compound  space group  method  result  experiment
La$_4$MgMo$_2$O$_{12}$  P$\bar{1}$  Boltzmann equation in r²SCAN+U  relative contribution of phonon coherences to the lattice thermal conductivity at room temperature (BTE, r2SCAN+U) 18.06 %; average frequency-normalised phonon broadening at room temperature from r2SCAN+U Boltzmann transport calculations 4.01 %  -
GdCuW2O8  P-1  Boltzmann equation in r²SCAN+U  relative contribution of phonon coherences to the lattice thermal conductivity at room temperature (BTE, r2SCAN+U) 32.84 %; average frequency-normalised phonon broadening at room temperature from r2SCAN+U Boltzmann transport calculations 5.24 %  -
namansilite (MnNaO$_6$Si$_2$)  -  Boltzmann equation in r²SCAN+U  relative contribution of phonon coherences to the lattice thermal conductivity at room temperature (BTE, r2SCAN+U) 7.21 %; average frequency-normalised phonon broadening at room temperature from r2SCAN+U Boltzmann transport calculations 1.51 %  -
Ba$_3$Cu$_2$O$_5$  Immm  Boltzmann equation in r²SCAN+U  relative contribution of phonon coherences to the lattice thermal conductivity at room temperature (BTE, r2SCAN+U) 6.47 %; average frequency-normalised phonon broadening at room temperature from r2SCAN+U Boltzmann transport calculations 3.41 %  -
Li$_2$O$_6$TiV$_2$  C2/m  Boltzmann equation in r²SCAN+U  relative contribution of phonon coherences to the lattice thermal conductivity at room temperature (BTE, r2SCAN+U) 8.14 %; mode-averaged phonon linewidth normalized by frequency at room temperature in r2SCAN with a Hubbard U correction 3.7 %  -
AsNiO$_3$  P1  Boltzmann equation in r²SCAN+U  relative contribution of phonon coherences to the lattice thermal conductivity at room temperature (BTE, r2SCAN+U) 4.00 %; average frequency-normalised phonon broadening at room temperature from r2SCAN+U Boltzmann transport calculations 2.00 %  -
MnCr$_2$O$_4$ (manganese(II) chromite)  Fd$\bar{3}$m  Boltzmann equation in r²SCAN+U  relative contribution of phonon coherences to the lattice thermal conductivity at room temperature (BTE, r2SCAN+U) 1.00 %; average frequency-normalised phonon broadening at room temperature from r2SCAN+U Boltzmann transport calculations 0.50 %  -
delafossite CuFeO2  R-3m  Boltzmann equation in r²SCAN+U  relative contribution of phonon coherences to the lattice thermal conductivity at room temperature (BTE, r2SCAN+U) 0.74 %; average frequency-normalised phonon broadening at room temperature from r2SCAN+U Boltzmann transport calculations 2.03 %  -
CuNaO  I4/mmm  Boltzmann equation in r²SCAN+U  relative contribution of phonon coherences to the lattice thermal conductivity at room temperature (BTE, r2SCAN+U) 4.52 %; κ$_L$,max/κ$_L$,min (r2SCAN+U, 300 K) 1.02; lattice thermal conductivity along the least conductive direction at room temperature (r2SCAN+U) 5.31 W m-1 K-1; mode-averaged phonon linewidth normalized by frequency at room temperature in r2SCAN with a Hubbard U correction 1.7 %; Tr(κ$_{ph}$)/3 at room temperature from the phonon Boltzmann equation at the r2SCAN+U level 5.34 W m-1 K-1  -
MgMnP2O7  C2  Boltzmann equation in r²SCAN+U  relative contribution of phonon coherences to the lattice thermal conductivity at room temperature (BTE, r2SCAN+U) 22.51 %; average frequency-normalised phonon broadening at room temperature from r2SCAN+U Boltzmann transport calculations 6.19 %  -
Mn$_2$GeO$_4$ (manganese(II) orthogermanate)  Fd$\bar{3}$m  Boltzmann equation in r²SCAN+U  relative contribution of phonon coherences to the lattice thermal conductivity at room temperature (BTE, r2SCAN+U) 4.42 %; mode-averaged phonon linewidth normalized by frequency at room temperature in r2SCAN with a Hubbard U correction 2.2 %  -
SrCuF4  I4/mcm  Boltzmann equation in r²SCAN+U  relative contribution of phonon coherences to the lattice thermal conductivity at room temperature (BTE, r2SCAN+U) 10.60 %; average frequency-normalised phonon broadening at room temperature from r2SCAN+U Boltzmann transport calculations 4.02 %  -
O$_6$ScV$_2$  Cm  Boltzmann equation in r²SCAN+U  relative contribution of phonon coherences to the lattice thermal conductivity at room temperature (BTE, r2SCAN+U) 16.00 %; mode-averaged phonon linewidth normalized by frequency at room temperature in r2SCAN with a Hubbard U correction 4.2 %  -
LiNbO3-type FeO$_3$Sc  R3c  Boltzmann equation in r²SCAN+U  relative contribution of phonon coherences to the lattice thermal conductivity at room temperature (BTE, r2SCAN+U) 4.08 %; average frequency-normalised phonon broadening at room temperature from r2SCAN+U Boltzmann transport calculations 1.77 %  -
Br$_6$Mg$_2$V  C2/m  Boltzmann equation in r²SCAN+U+rVV10  relative contribution of phonon coherences to the lattice thermal conductivity at room temperature (BTE, r2SCAN+U) 3.00 %; κ$_L$,max/κ$_L$,min (300 K, r2SCAN+U+vdW) 8; mean relative phonon linewidth at room temperature (dispersion-corrected r2SCAN+U) 2.0 %  -
O$_4$ScW  Cmmm  Boltzmann equation in r²SCAN+U  relative contribution of phonon coherences to the lattice thermal conductivity at room temperature (BTE, r2SCAN+U) 2.00 %; average frequency-normalised phonon broadening at room temperature from r2SCAN+U Boltzmann transport calculations 1.60 %  -
SrCaCr(PO4)2  P-1  Boltzmann equation in r²SCAN+U  relative contribution of phonon coherences to the lattice thermal conductivity at room temperature (BTE, r2SCAN+U) 18.00 %; average frequency-normalised phonon broadening at room temperature from r2SCAN+U Boltzmann transport calculations 2.30 %  -
SrW2O6  C2/m  Boltzmann equation in r²SCAN+U  relative contribution of phonon coherences to the lattice thermal conductivity at room temperature (BTE, r2SCAN+U) 4.63 %; mode-averaged phonon linewidth normalized by frequency at room temperature in r2SCAN with a Hubbard U correction 2.1 %  -
CrCu$_6$O$_8$  Fm$\bar{3}$m  Boltzmann equation in r²SCAN+U  relative contribution of phonon coherences to the lattice thermal conductivity at room temperature (BTE, r2SCAN+U) 2.60 %; average frequency-normalised phonon broadening at room temperature from r2SCAN+U Boltzmann transport calculations 1.36 %  -
Cr$_6$O$_{11}$  P$\bar{1}$  Boltzmann equation in r²SCAN+U  relative contribution of phonon coherences to the lattice thermal conductivity at room temperature (BTE, r2SCAN+U) 3.15 %; mode-averaged phonon linewidth normalized by frequency at room temperature in r2SCAN with a Hubbard U correction 0.7 %  -
CoMg$_2$O$_8$Ta$_2$  C2/c  Boltzmann equation in r²SCAN+U  relative contribution of phonon coherences to the lattice thermal conductivity at room temperature (BTE, r2SCAN+U) 11.08 %; average frequency-normalised phonon broadening at room temperature from r2SCAN+U Boltzmann transport calculations 1.72 %  -
BaFeO$_8$S$_2$  P$\bar{1}$  Boltzmann equation in r²SCAN+U  relative contribution of phonon coherences to the lattice thermal conductivity at room temperature (BTE, r2SCAN+U) 18.82 %; mode-averaged phonon linewidth normalized by frequency at room temperature in r2SCAN with a Hubbard U correction 4.1 %  -
As$_2$BaMnO$_8$  C2/m  Boltzmann equation in r²SCAN+U  relative contribution of phonon coherences to the lattice thermal conductivity at room temperature (BTE, r2SCAN+U) 13.00 %; average frequency-normalised phonon broadening at room temperature from r2SCAN+U Boltzmann transport calculations 3.50 %  -
CrO$_6$RbU  P2$_1$/c  Boltzmann equation in r²SCAN+U  relative contribution of phonon coherences to the lattice thermal conductivity at room temperature (BTE, r2SCAN+U) 36.80 %; average frequency-normalised phonon broadening at room temperature from r2SCAN+U Boltzmann transport calculations 3.98 %  -
olivine ferric orthophosphate  Pnma  Boltzmann equation in r²SCAN+U  relative contribution of phonon coherences to the lattice thermal conductivity at room temperature (BTE, r2SCAN+U) 3.54 %; mode-averaged phonon linewidth normalized by frequency at room temperature in r2SCAN with a Hubbard U correction 1.7 %  -
CuGdKO$_3$  C2/m  Boltzmann equation in r²SCAN+U  relative contribution of phonon coherences to the lattice thermal conductivity at room temperature (BTE, r2SCAN+U) 5.33 %; mode-averaged phonon linewidth normalized by frequency at room temperature in r2SCAN with a Hubbard U correction 2.2 %  -
Ca$_2$O$_8$V$_3$  C2/m  Boltzmann equation in r²SCAN+U  relative contribution of phonon coherences to the lattice thermal conductivity at room temperature (BTE, r2SCAN+U) 10.00 %; mode-averaged phonon linewidth normalized by frequency at room temperature in r2SCAN with a Hubbard U correction 3.5 %  -
tetragonal lead(II) titanate  -  Boltzmann equation in r²SCAN+U  relative contribution of phonon coherences to the lattice thermal conductivity at room temperature (BTE, r2SCAN+U) 6.24 %; ratio of κ$_{ph}$ along the most conductive direction to that along the least conductive (300 K, Boltzmann equation, r²SCAN+U) 1.77; minimum over directions of the lattice thermal conductivity κ$_l$ at room temperature from Boltzmann transport using r2SCAN with a Hubbard U correction 3.78 W m-1 K-1; average frequency-normalised phonon broadening at room temperature from r2SCAN+U Boltzmann transport calculations 3.42 %; Tr(κ$_{ph}$)/3 at room temperature from the phonon Boltzmann equation at the r2SCAN+U level 5.71 W m-1 K-1  thermal conductivity 5.03 W/(m K) (300 K)
Ba6Y2Fe4O15  P2/c  Boltzmann equation in r²SCAN+U  relative contribution of phonon coherences to the lattice thermal conductivity at room temperature (BTE, r2SCAN+U) 36.84 %; mode-averaged phonon linewidth normalized by frequency at room temperature in r2SCAN with a Hubbard U correction 4.3 %  -
Mn$_3$V$_2$O$_8$ (manganese(II) orthovanadate)  Cmce  Boltzmann equation in r²SCAN+U  relative contribution of phonon coherences to the lattice thermal conductivity at room temperature (BTE, r2SCAN+U) 12.00 %; mode-averaged phonon linewidth normalized by frequency at room temperature in r2SCAN with a Hubbard U correction 2.8 %  -
YCrO3  Pnma  Boltzmann equation in r²SCAN+U  relative contribution of phonon coherences to the lattice thermal conductivity at room temperature (BTE, r2SCAN+U) 3.93 %; mode-averaged phonon linewidth normalized by frequency at room temperature in r2SCAN with a Hubbard U correction 1.4 %  -
BaCuO$_4$  P$\bar{1}$  Boltzmann equation in r²SCAN+U  relative contribution of phonon coherences to the lattice thermal conductivity at room temperature (BTE, r2SCAN+U) 7.86 %; mode-averaged phonon linewidth normalized by frequency at room temperature in r2SCAN with a Hubbard U correction 3.9 %  -